Computed values

Q: What does PET-OMat-S (machine-learned potential) give for triclinic Ir4Bi3SbP4 in P1?
A: The formation energy is -0.41 eV atom⁻¹.

Task: estimate the PBEsol+D3(BJ) result for tetragonal CuGa3As2Se2 in P-4m2.
Answer: calculated bandgap 0.00 eV

Task: estimate the r²SCAN result for monoclinic Mg3ZnGe2O8 in Cm.
Answer: mass density 5.171 g cm⁻³, nearest-neighbor distance averaged over all atoms 1.928 Å, a-axis lattice constant 9.599 Å, b 2.859 Å, c 9.632 Å and conventional unit-cell parameter β 90.11 °

Task: estimate the BEEF-vdW result for monoclinic SbNO in Cc (+1% biaxial strain in the (001) plane, other dimensions held) (remark: without LO-TO splitting).
Answer: highest optical phonon frequency at Γ 812 cm-1

Task: estimate the r²SCAN result for tetragonal Cu-Pt compound CuPt4 in I4/m (-0.8% biaxial strain in the (001) plane) (remark: without LO-TO splitting).
Answer: highest optical phonon frequency at Γ 185 cm-1

Task: estimate the r2SCAN0 result for orthorhombic calcium magnesium carbide (CaMgC3) in Pmn21.
Answer: calculated bandgap 2.76 eV

Q: What does mBJ give for monoclinic Li2SnGeSe2S2 in Cm (remark: doubtful)?
A: The direction-averaged hole mass m_h (harmonic mean) is 0.704 m0.

Task: estimate the TPSSh result for monoclinic CaSnP2O8 in C2/m.
Answer: calculated bandgap 4.94 eV

Q: What does PBEsol give for tetragonal Cu-Zn compound Cu3Zn in P4/mmm?
A: The N(E) within ~0.2 eV of E_F is 0.294 states/eV per atom, the average Fermi velocity is 9.626 10⁵ m/s, the direction-averaged ω_p is 8.765 eV, the Drude plasma frequency for light polarized in the basal plane is 8.774 eV, the c-axis unscreened plasma energy is 8.747 eV and the ⟨ρλ⟩ (orientational average) is 7.094 10⁻¹⁶ Ω m².

Q: What does N12 give for TiTa2 in I4/mmm?
A: The N(E) within ~0.2 eV of E_F is 1.852 states/eV per atom, the average Fermi velocity is 3.398 10⁵ m/s, the direction-averaged ω_p is 6.699 eV, the Drude plasma frequency for light polarized in the basal plane is 7.076 eV, the c-axis unscreened plasma energy is 5.873 eV and the ⟨ρλ⟩ (orientational average) is 4.539 10⁻¹⁶ Ω m².

Experiment gives unstrained Al4SiC4 (hexagonal wurtzite-type Al4SiC4, P63mc) a smallest direct gap of 3.2 eV (phase modulated spectroscopic ellipsometry).
Q: What does HSE06 give for hexagonal Al4SiC4 in P63mc (+3% uniaxial strain along [1-100], other dimensions held)?
A: The calculated minimum direct energy gap is 2.543 eV, the ΔE vs. the undeformed cell is 11.40 meV per atom and the uniaxial stress (+ tensile, − compressive) is 10.60 GPa.

Q: What does PBEsol give for tetragonal Cs2ZnGeTe4 in I-42m (remark: doubtful)?
A: The ε(0) is 10.6.